DFT results

When a sheet of MnCoNiSe3 (space group P21/m) (2 layers) is calculated with r2SCAN+rVV10 (remark: doubtful), the work function φ is 5.19 eV.
We ran DFT-r2SCAN on substitutional bismuth on the sulfur site (Bi_{S}) (site 8 of 8) in ordered Cd0.75Hg0.25S (space group P1) (on 1 of 16 sublattice sites) and found that its unit cell dimension a is 4.157 Å, its cell parameter along the b axis is 8.037 Å, its unit-cell parameter c is 13.19 Å, its ⟨d⟩ from the doped site to its 4 NNs is 2.812 Å and its relative change in volume per atom is 2.404 %.
We ran r2SCAN+SOC on substitutional magnesium on the zinc site (Mg_{Zn}) (site 2 of 2) in Y4Zn3Al (space group R-3m) (8.33% Mg doping) and found that its N(E) within ~0.4 eV of E_F is 0.694 states/eV per atom.
When a neutral vacancy on the niobium sublattice (V_{Nb}) in NbW3 (space group Fm-3m) (32-site supercell) is calculated with DFT-r2SCAN, the mean radial displacement of the defect's first coordination shell (positive outward) is -0.052 Å and the largest displacement of a host atom is 0.052 Å.
When a neutral N vacancy (next to 2 Ti and 4 Zr) in Zr2Ti2VN5 (space group I4mm) (50-atom cell) is calculated with DFT-r2SCAN, the mean radial displacement of the defect's first coordination shell (positive outward) is 0.038 Å and the largest displacement of a host atom is 0.251 Å.
When a Cu2AsSe2S(010) slab (space group Cmc21) (film thickness 11.0 Å) is calculated with r2SCAN+rVV10, the work function φ is 5.62 eV.
We ran r2SCAN+rVV10 on a RhCoP(100) slab (space group P4/nmm) (film thickness 14.0 Å) and found that its N(E) within ~0.2 eV of E_F is 0.835 states/eV per atom.
We ran DFT-PBEsol on HfZrNb2Sn2 (space group I4mm) and found that its incompressibility is 137 GPa.
We ran DFT-r2SCAN on Ba2Zn4InGe3 (space group P-4m2) and found that its unit cell dimension a is 4.528 Å and its unit-cell parameter c is 10.94 Å.
We ran DFT (LDA) on neutral antisite yttrium on the palladium sublattice (Y_{Pd}) in YPdGa2 (space group Cmcm) (pure-element reservoirs, 32-atom supercell) (remark: doubtful: it includes the strain energy of another functional's geometry) and found that its defect formation energy is 2.42 eV.
We ran DFT-r2SCAN on Mg4Zn3HgF8 (space group R-3m) (remark: doubtful: the cell and its end members may not have kept one structure) and found that its ΔH_mix relative to MgHgF2 (R-3m) and MgZnF2 (R-3m) is -0.528 meV per atom.
We ran DFT-r2SCAN on cubic perovskite BaNbO3 (space group Pm-3m) and found that its volume per atom is 13.8 Å3/atom. As measured, it has a volume of 13.18 Å³/atom (diffraction).
When Au4Li3 (space group Immm) is calculated with PET-MAD-S 1.6 (machine-learned potential), the volume per atom is 15.6 Å3/atom.
When CuNiSbS3 (space group P212121) is calculated with DFT-r2SCAN, the unit cell dimension a is 4.907 Å, the cell parameter along the b axis is 7.441 Å, the unit-cell parameter c is 12.32 Å, the mass density is 5.022 g cm⁻³, the mean distance to the closest neighbouring atom is 2.276 Å and the shortest nearest-neighbor distance is 2.212 Å. Experiment gives it a = 4.9, b = 7.422, c = 12.508 Å (X-ray diffraction, on the paper's own axes) and a density of 4.97 g/cm³ (lapieite).
When an Y4SiGeS2(100) slab (space group I-4m2) (film thickness 14.1 Å) is calculated with DFT-HSE06, the N(E) within ~0.2 eV of E_F is 0.143 states/eV per atom.
When a neutral Cs vacancy in CsGdS2 (space group P63/mmc) (32-atom cell, from the pure elements) is calculated with DFT-HSE06 (remark: doubtful: it includes the strain energy of another functional's geometry), the defect formation energy is 3.51 eV.
We ran r2SCAN+rVV10 on Hf6FeSn2 (space group P-62m) and found that its volume per atom is 20.4 Å3/atom.
We ran DFT-HSE06 on CuRu2PtZn (space group C2/c) and found that its N(E) within ~0.4 eV of E_F is 0.665 states/eV per atom and its ΔH_mix relative to Cu3PtZn (C2/c) and Ru3PtZn (C2/c) is 135.6 meV per atom.
We ran LDA+SOC on a CeRh2Ge2(100) slab (space group I4/mmm) (film thickness 8.2 Å) (remark: doubtful) and found that its work function φ is 4.36 eV.
We ran HSE06+D3(BJ) on PtV2S6 (space group C2/m) and found that its calculated band gap is 0.00 eV.
When Sn substituting for V in V2Cr3 (space group I4/mmm) (1 in 10) is calculated with DFT-HSE06, the N(E) within ~0.4 eV of E_F is 0.601 states/eV per atom.
We ran PET-OMAD-S (machine-learned potential) on InAl2GaP2Sb2 (space group P1) and found that its incompressibility is 61 GPa.
When a β-platinum dioxide(100) slab (film thickness 8.9 Å) is calculated with DFT-PBEsol, the work function φ is 6.69 eV.
When copper bismuth oxide (Bi2CuO4) (space group I4/mmm) is calculated with PBEsol+DMFT, the largest local d moment surviving at long times in the paramagnet is 0.281 Bohr magnetons and the largest equal-time local magnetic moment of any d shell is 0.803 Bohr magnetons.